Computed values

formula  space group  system  functional  remark  result  measured
YCuGe(0001)  P63/mmc  -  DFT-r2SCAN  -  E_surf 1.61 J/m2  -
TaNbW  Fmm2  -  DFT-PBEsol  -  bulk modulus K 230 GPa  -
double perovskite LiLa2MoO6  -  -  DFT-r2SCAN  -  V/N 12.5 Å3/atom  volume = 12.54 Å³/atom (295 K, diffraction)
Cu2WO4  P-1  -  derived from HSE06, and from the study of self-trapping (r²SCAN, with the carrier's self-interaction removed), with any spin-orbit correction  -  calculated conduction band minimum relative to the small hole polaron level, with any spin-orbit correction to Eg 1.95 eV  -
BiNi2Te2(0001)  P63/mmc  no spin  optB86b-vdW  -  E_surf 0.29 J/m2  -
KSnAs  P63mc  -  DFT-HSE06  -  calculated Eg^dir 0.92 eV  -
Li3Al2VO6  C2/m  -  DFT-r2SCAN  -  net spin moment 0.00 μB per atom  -
Ba3InN(100)  P4/mbm  -  DFT-r2SCAN  perhaps lowered by a distortion  E_surf 0.32 J/m2  -
Cs3SbI(001)  C2/m  sites: 1  the study of adsorption in the RPA (on RPBE's orbitals and r²SCAN+rVV10's structures)  -  adsorption energy of CO in the random phase approximation -0.07 eV  -
Lu7Bi8AlO32  C2  -  B3LYP  with spin-orbit coupling  E_compound − E_competing phases 95 meV atom⁻¹  -
ordered Mg0.5Zn0.5S  Pna21  -  r²SCAN+rVV10  -  net spin moment 0.00 μB per atom  -
MgGa2SiN4  Pmn21  -  DFT-HSE06  -  calculated Eg^dir 4.56 eV; calculated Eg (with SOC) 4.48 eV  -